First-principles data

r2SCAN+rVV10 predicts that NbIrCo (P63/mmc) has a volume per atom of 13.7 A^3/atom. PET-OMat-S (machine-learned potential) gives YAu5Al2 (I4/mmm) a volume per atom of 18.4 A^3/atom. r2SCAN+D3(BJ) predicts that C3H6Cl6Si3 (P-1) (at 0.5 GPa) has a volume per atom of 16.0 A^3/atom. As measured, C3H6Cl6Si3 (P-1) at ambient pressure has a volume of 17.37 Å³/atom (293 K, diffraction). GGA-PBEsol gives Ti2NbWC3 (Cm) a volume per atom of 11.4 A^3/atom.